Calculated properties

compound & space group & system & theory & remark & theoretical band gap [eV] & measured \\
\hline
orthorhombic Ti$_2$Ru$_2$CN & No. 44 & - & LDA & - & 0.00 & - \\
B2 ruthenium monoaluminide & - & -4.5% strain along [111], no Poisson relaxation & HSE06 & - & 0.00 & unstrained RuAl (Pm-3m): band gap = 0 eV (metallic, no gap) \\
monoclinic LaBrClI & No. 6 & - & PBEsol & - & 2.63 & - \\
4H-elemental silver & No. 194 & (0001)-plane biaxial strain: -2% & TPSS & - & 0.00 & unstrained Ag (Fm-3m): band gap = 0 eV (a metal, no gap) \\
thortveitite-type indium digermanate & No. 12 & - & r²SCAN+D3(BJ) & - & 2.81 & band gap = 4.43 eV \\
Zr3N4 & R-3m & +0.8% biaxial strain in the (0001) plane & evGW0@r²SCAN & - & 1.61 & unstrained Zr3N4 (phase not stated): band gap = 2.2 eV (approximate value) \\
orthorhombic ordered Sn$_{0.5}$Si$_{0.5}$O$_2$ & No. 65 & (001)-plane biaxial strain: -4.5% & HSE06 & - & 4.95 & - \\
KGeH3 & R3m & - & HSE06 & - & 2.86 & - \\
tetragonal ordered Ba$_{0.5}$Sr$_{0.5}$SnN$_2$ & No. 82 & - & DD-r²SCANH+SOC & - & 2.68 & - \\
orthorhombic sodium iodate & No. 31 & - & GW (G0W0@r²SCAN) & doubtful: the step to a band edge, which was taken from another method's bands, may not hold here & 3.89 & - \\
hexagonal Ti$_2$Sn & No. 194 & (0001)-plane biaxial strain: +1.5% & r²SCAN+SOC & - & 0.00 & - \\
rhombohedral ordered Ti$_{0.2}$Zr$_{0.8}$ & No. 166 & - & r²SCAN & - & 0.00 & - \\
orthorhombic ordered CsLi$_2$P$_{0.5}$Sb$_{0.5}$ & No. 25 & - & GW (G0W0@r²SCAN) & - & 1.73 & - \\
SrAg4P2 & R-3m & - & HISS & doubtful & 0.21 & - \\
trigonal ordered Ga$_{0.625}$Al$_{0.375}$As & No. 156 & - & LDA & - & 0.75 & - \\
orthorhombic SrPbHf$_2$O$_6$ & No. 44 & +1% [001] uniaxial strain & HSE06 & - & 4.61 & - \\
trigonal ordered Ga$_{0.5}$Al$_{1.5}$NP & No. 156 & - & HISS & - & 0.54 & - \\
BaSrFe4P2As2 & Amm2 & - & HISS+SOC & - & 0.00 & - \\
zircon scandium orthovanadate & - & - & DD-RSH-CAM & - & 5.37 & optical gap = 3.49 eV (77 K, lowest band of the luminescence excitation spectrum) \\
orthorhombic ditungsten nitride & No. 58 & - & OFR2 & - & 0.00 & - \\
BaMn2Sb2O & P4/mmm & - & LDA & - & 0.00 & - \\
M'-type yttrium orthotantalate & - & (100)-plane biaxial strain: +2% & TASK & - & 5.18 & unstrained YTaO4 (P2/c): band gap = 5.1 eV (powder, absorption edge and luminescence excitation) \\
tetragonal magnesia & No. 136 & -0.5% [110] uniaxial strain & LDA & - & 3.44 & unstrained MgO (Fm-3m): band gap = 7.8 eV \\
tetragonal ordered Mg$_{0.2}$Cd$_{0.8}$S$_{0.6}$Te$_{0.4}$ & No. 119 & - & HSE06 & - & 1.79 & - \\
orthorhombic Ta$_3$Fe$_3$Ni$_3$Al$_2$Ga & No. 44 & - & MS-PBEl & - & 0.00 & - \\
hexagonal Rb$_2$AuCuTe$_2$ & No. 187 & using the K$_2$AuCuTe$_2$ cell parameters & LDA & - & 0.00 & - \\
trigonal B$_4$N$_2$PAs & No. 156 & shear strain of +1.5% between the [11$\bar{2}$0] and [0001] directions & LDA & - & 0.00 & - \\
tetragonal ordered Mg$_{0.5}$Cd$_{0.5}$Te & No. 115 & +2.4% biaxial strain parallel to (001), zero out-of-plane strain & HSE06 & - & 2.10 & - \\
tetragonal Au$_3$Pt & No. 139 & - & LDA & - & 0.00 & - \\
tetragonal ordered Hg$_{0.5}$Mg$_{0.5}$Se$_{0.75}$Te$_{0.25}$ & No. 115 & +1.6% biaxial strain parallel to (100), zero out-of-plane strain & PBEsol & doubtful: the gap is so narrow that the bands may be crossed or inverted & 0.09 & - \\
trigonal Ba$_3$SrTa$_2$O$_9$ & No. 164 & - & TM & - & 3.51 & - \\
PdNi3Ge2 & P4mm & - & rSCAN & - & 0.00 & - \\